Task: estimate the DFT (r2SCAN) result for BaAl₂ (space group P4/nmm, #129).
Answer: D_calc 3.61 g/cm3, formation energy with respect to competing phases 6 meV atom⁻¹, cohesive energy (E_coh) 3.36 eV atom⁻¹ and Fermi-level density of states 0.24 per eV per atom

Task: estimate the DFT-PBE result for Cr₂O₃ (chromia) (space group R-3c, #167).
Answer: largest atomic magnetic moment 2.22 μ_B, magnetization 0.00 T and E(lowest non-FM order) − E(FM) -124.5 meV per magnetic atom
Experiment gives it an ordered moment of 2.48 μB (for Cr, spherical neutron polarimetry).

Q: What does DFT-PBE give for Lu3O3ClF2 (space group P-3m1)?
A: The calculated smallest direct band-gap energy E_g,dir is 4.98 eV.

Task: estimate the DFT-PBE result for vacancy-ordered double perovskite rubidium hexachloropalladate (space group Fm-3m, #225).
Answer: mean atomic volume 29.5 Å³ per atom
In the lab, it shows a volume of 27.69 Å³/atom (diffraction).

Q: What does DD-r²SCANH with spin-orbit coupling give for Ba₂Cu₂ThSe₅ (space group C2/m, #12)?
A: The bandgap difference (lowest direct − fundamental, DD-r2SCANH) is 0.15 eV.

Task: estimate the r²SCAN+rVV10 result for AcF3 (space group P63/mmc).
Answer: net spin moment 0.00 Bohr magnetons per atom

Task: estimate the DFT (r2SCAN) result for SrPdF₄ (space group I4/mcm, #140).
Answer: D_calc 4.95 g/cm3 and cohesive energy (E_coh) 4.41 eV atom⁻¹
Experiment gives SrPdF4 (I4/mcm) a density of 5 g/cm³ (KBrF4 type, X-ray).

Task: estimate the hybrid DFT (HSE06) result for La₂TaReN₆ (space group R3, #146).
Answer: calculated smallest direct band-gap energy E_g,dir 1.83 eV

Task: estimate the DFT (r2SCAN) result for Gd2Al (space group Pnma).
Answer: largest atomic magnetic moment 7.47 μ_B, magnetization 2.19 T, unsigned degree of spin polarisation at E_F 32 % and E(lowest non-FM order) − E(FM) 12 meV per magnetic atom

Task: estimate the DFT (r2SCAN) result for La₂Y₄O₉ (space group C2/m, #12).
Answer: ΔE_f -3.77 eV atom⁻¹

Task: estimate the DFT (r2SCAN) result for EuTa2Os4Si2 (space group I4/mmm).
Answer: D_calc 14.42 g/cm3, cohesive energy (E_coh) 7.14 eV atom⁻¹ and Fermi-level density of states 0.40 per eV per atom

Q: What does DFT (r2SCAN) give for CaMnGe₂O₆ (space group C2/c, #15)?
A: The mean atomic volume is 12.4 Å³ per atom.